With r2SCAN, we obtain for WTa₇Gd₈O₃₂ [C2, no. 5] a volume of 12.6 Å³/atom.
Calculations on Na3Mg4Au3Sb2O12 [C2/m] with r2SCAN yield a volume of 12.0 Å³/atom.
With r2SCAN, we obtain for Si₃C₂ [Pnna, no. 52] a volume of 12.5 Å³/atom.
With HSE06, we obtain for AlTaO4 [I41md] a volume of 10.3 Å³/atom. Measurements on AlTaO4 (C2/m) find a volume of 11.73 Å³/atom (diffraction).
With HSE06, we obtain for ZnGeTeO₆ [P312, no. 149] a volume of 10.8 Å³/atom.
Calculations on AlIn₉Sb₂As₈ [P-4, no. 81] with r2SCAN+rVV10 yield a volume of 28.6 Å³/atom.
Calculations on Zn₅AlV₅O₂₁C [P1, no. 1] with r2SCANh yield a volume of 11.3 Å³/atom.
Calculations on InAlB₂O₆ [R-3, no. 148] with r2SCAN yield a volume of 9.1 Å³/atom.